Computed values

Compound	Space group	Case	Method	Remark	Result	measured
zinc-blende ZnSe	F-43m	(110) surface, 6.0 Å film	r²SCAN	-	electron affinity 3.5 eV	electron affinity 4.12 eV ((110) face, photoemission ionisation energy minus band gap)
FeCo2NiB4	Amm2	-	r²SCAN	-	density of states N(E) averaged over approximately EF ± 0.4 eV 0.412 states/eV per atom; spin polarization near the Fermi level 3.97 %; maximum local spin moment 1.198 Bohr magnetons	-
(110)-oriented zinc-blende AlP surface	-	d_slab = 11.6 Å	PET-OMAD-S (machine-learned potential)	-	surface energy γ 1.0 J/m^2	-
orthorhombic ZnSiN2	Pna21	(100) surface, 13.1 Å film	PBE	doubtful: it includes the strain energy of another functional's geometry	surface energy γ 1.9 J/m^2	-